Crystal; Space group; Case; measured; Method; Remark; Highest optical phonon frequency at Γ [cm⁻¹]
galena (PbS); Fm-3m; +3% uniaxial strain along [110]; unstrained PbS (Fm-3m): highest zone-centre phonon 65.04 cm⁻¹ (300 K, zone-centre TO phonon); rVV10; without LO-TO splitting; 63
GeHfO3; R3m; -; -; GGA-PBEsol; without LO-TO splitting; 649